Computed values

Formula  Symmetry  System  experiment  Theory  Theoretical energy band gap [eV]
K2MgH3F  Immm, orthorhombic  +1% biaxial strain parallel to (001)  -  HSE  4.65
Mg3Zn3Te5Se  Cm  -  -  HSE  2.00
In4N3P  Pm, monoclinic  -  -  r²SCAN  0.00
B19 VPt  -  +1.6% strain along the [010] axis, no transverse cell relaxation  -  LDA  0.00
Sc2Co3Pt  R-3m, rhombohedral  -  -  PBEsol+SOC  0.00
BaHfS3  C2/m, monoclinic  -  -  rev-vdW-DF2  0.33
ZrMo2O8  C2/c, monoclinic  -  -  evGW@r2SCAN  5.21
Cu2TeBr6  R-3, rhombohedral  -  -  HSE06+D3  2.49
ZrAuZn2  Fm-3m, cubic  -  -  HSEsol+SOC  0.00
WPt2  Immm, orthorhombic  (001) plane strained biaxially by +3%, remaining dimensions unchanged  -  PBEsol+SOC  0.00
WNi2  P6/mmm, hexagonal  -  -  LDA  0.00
MgZnSi2Sb3P  P1, triclinic  ε_[001] = -0.8%, uniaxial  -  DD-r2SCANH  1.24
ScOBr  C2/m, monoclinic  -  -  N12  3.07
FePbF6  Fm-3m  -  -  r2SCAN+rVV10  0.00
ordered Cd0.5Hg0.5Te  R3m, rhombohedral  -  -  B1WC  0.41
NaBiS2  R-3m, rhombohedral  at the lattice parameters of NaBiSe2  NaBiS2 (alloy, Fm-3m): band gap = 1.4 eV (nanostructure, optical absorption)  DD-r2SCANH+SOC  1.64
Sn2TiSe4Te2  C2/m, monoclinic  under 3 GPa  -  HSE06+D3(BJ)  0.00
K2NaIrF6  Fm-3m, cubic  -  -  DD-r2SCANH  8.05
SrPtO3  Imma  -  -  GGA-PBEsol  0.23
SrHg2Sn2  I4/mmm, tetragonal  -  -  HSE  0.00
BeZnGe2As4  I-4  +6.75% shear strain between [100] and [001]  -  HSE  0.85
V2Ni5Pd  I4/mmm, tetragonal  -  -  GGA-PBEsol  0.00
Ga2BN2P  Imm2, orthorhombic  +2% strain along the [001] axis, no transverse cell relaxation  -  GLLB-SC  1.89
FrAuSe  Cmcm, orthorhombic  -  -  r²SCAN  1.91
InAl4P4Sb  R3m, rhombohedral  -  -  HSE  0.96
scheelite-type LaAsO4  -  under 1.5 GPa  -  HSE  6.34
LuPt2Al3  P6/mmm, hexagonal  -  -  HSE  0.00
Ga4In2PSb5  P3m1  +2.4% biaxial strain in the (11-20) plane, other dimensions held  -  LAK  0.00
Li2ZnSiTe4  I-42m, tetragonal  -  -  HSE  1.84
Fe3GaSi2  P6/mmm  -0.8% biaxial strain in the (0001) plane  -  HSE  0.00
In2Se2S  Cm  -  -  rVV10  0.34
HfMo2TiN2  Pm, monoclinic  at the lattice parameters of HfZr2TiN2  -  vdW-DF-cx  0.00